ordered Ge<sub>2.5</sub>Sn<sub>0.5</sub>N<sub>4</sub> (Pm, no. 6), +1% (100) biaxial strain, out-of-plane dimension fixed by PBE → electron effective mass 0.18 m₀
Ta2O5 (Pmm2), +3.6% biaxial strain in the (001) plane, other dimensions held by PBEsol → electron effective mass 0.55 m₀
Ag<sub>3</sub>BrCl<sub>2</sub> (I4/mmm, no. 139) by GFN1-xTB (tight binding) → electron effective mass 0.70 m₀
antifluorite magnesium germanide (Fm-3m, no. 225), pressure: 1 GPa by PBE → electron effective mass 0.22 m₀; vs lab value: Mg2Ge (Fm-3m) at ambient pressure: electron mass 0.18 m_e (quoted in a review)